Simulation summary

In2PAs (R-3m) by PET-OMat-S+D3(BJ) (machine-learned potential) => formation enthalpy -0.1 eV per atom
In2Al2STe3 (P3m1), -1% biaxial strain in the (0001) plane by r²SCANh => theoretical VBM–CBM gap 1.5 eV
Sr2PdGa3 (Fmmm) by r²SCAN => N(E) within ~0.4 eV of E_F 0.595 states/eV per atom
LiTlGeF6 (F-43m) by PET-MAD-S 1.6 (machine-learned potential) => lowest zone-center optical phonon frequency (negative if imaginary) 90.96 1/cm
Li3CoC4 (Immm) by HSEsol => net magnetic moment μ 0.0 Bohr magnetons per atom
delafossite CuAlO2 (R-3m), -2% uniaxial strain along [0001] by LDA => conduction-band effective mass 0.78 m₀
ZrTiSe3Te (Cm) by r²SCAN-L (remark: doubtful: it includes the strain energy of another functional's geometry) => formation enthalpy -1.2 eV per atom
Sc2Hf5ZrN8 (I4/mmm), -2% biaxial strain in the (110) plane by r²SCAN-L => N(E) within ~0.4 eV of E_F 0.280 states/eV per atom
Mn3B4 (Immm) by v2-sregTM => N(E) within ~0.2 eV of E_F 0.422 states/eV per atom, electron spin polarization in an energy window around E_F 4.04 %, maximum site-projected spin moment 2.173 μ_B [lab value: ordered moment = 2.92 μB (powder, for Mn, Mn at 2(c) site, neutron diffraction)]
Ba2MnP2O8 (C2/m), -0.8% biaxial strain in the (001) plane by r²SCAN => maximum site-projected spin moment 4.285 μ_B, ΔE vs. the undeformed cell 1.014 meV/atom, mean in-plane stress σ_∥ (positive = tensile) -1.247 GPa
CdB2O4 (Cccm) by SCAN => theoretical E_g (direct) 3.604 eV
Ta2CoNiSi4 (Pm) by r²SCAN+rVV10 => average volume per atom 13 Å^3/atom
Ta2Mo5 (I4/mmm) by SevenNet-l3i5 (machine-learned potential) => arithmetic mean of the Voigt and Reuss shear moduli 48.08 GPa, polycrystalline Young's modulus (Hill) 135.5 GPa, second-order elastic constant C11 326.9 GPa, second-order elastic constant C12 212.2 GPa, second-order elastic constant C13 210.0 GPa, second-order elastic constant C33 312.3 GPa
AlPTe2Se2 (P1) by MS-PBEl => average volume per atom 32 Å^3/atom
corundum-type V2O3 by GGA-PBEsol => net magnetic moment μ 0.4 Bohr magnetons per atom
Sn4Se3SC4N4F4 (Pm), -1.5% biaxial strain in the (001) plane by B3PW91 => theoretical E_g (direct) 4.050 eV
FePdS2 (P-6m2), at 4 GPa by HSE06 (remark: doubtful) => average volume per atom 16 Å^3/atom
YAl5B2N8 (P3m1) by r²SCAN => average volume per atom 10 Å^3/atom
Li3MgO (Pm-3m) by HSE06 => lowest zone-center optical phonon frequency (negative if imaginary) 159.5 1/cm
KAlSeS (P-1), P-1 order with 43% unlike pairs by r²SCAN => conduction-band effective mass 0.31 m₀
Pb2RuTaO6 (P4/mmm), at 10 GPa by TPSS => N(E) within ~0.2 eV of E_F 0.246 states/eV per atom, electron spin polarization in an energy window around E_F -63.89 %, maximum site-projected spin moment 0.753 μ_B
Ru2NiPdSi2 (P4/mmm) by GGA-PBEsol => second-order elastic constant C33 343.3 GPa, second-order elastic constant C44 102.4 GPa, Poisson's ratio (Voigt–Reuss–Hill average) 0.322, longitudinal acoustic velocity (polycrystalline average) 6.106 km/s, aggregate shear-wave velocity V_S 3.126 km/s, Debye temperature Θ_D from the average sound velocity 448.2 K
In5As2Sb3 (R-3m) by PET-OMAD-S (machine-learned potential) => average volume per atom 25 Å^3/atom
CsCaI3 (Cmcm) by GGA-PBEsol => theoretical E_g (direct) 3.466 eV
GaAl4BP6 (P3m1) by HSEsol => average volume per atom 19 Å^3/atom
PtCu3 (Pm-3m), +3% uniaxial strain along [110] by LDA (VWN) (remark: doubtful) => average v_F 5.282 10⁵ m/s
SnSe, two-dimensional crystal, +6% biaxial strain in its plane by GGA-PBEsol => E_vac − E_CBM 3.8 eV
CsAgF6 (R-3) by GGA-PBEsol (remark: doubtful) => harmonic mean of the directional hole effective masses 5.729 m₀
SnSi3O6 (R3), on the lattice of SnGe3O6 by LDA => conduction-band effective mass 1.50 m₀
Ti6Co5Ni (Immm) by r²SCAN => net magnetic moment μ 0.3 Bohr magnetons per atom
C3H6N6O5 (P21/c), at 6 GPa by MACE-MPA-0+D3(BJ) (machine-learned potential) => lowest zone-center optical phonon frequency (negative if imaginary) 44.01 1/cm
C4H12Al2B12Cl12 (P21/c) by r²SCAN+D3(BJ) => average volume per atom 15 Å^3/atom [lab value: volume = 15.47 Å³/atom (100 K, diffraction)]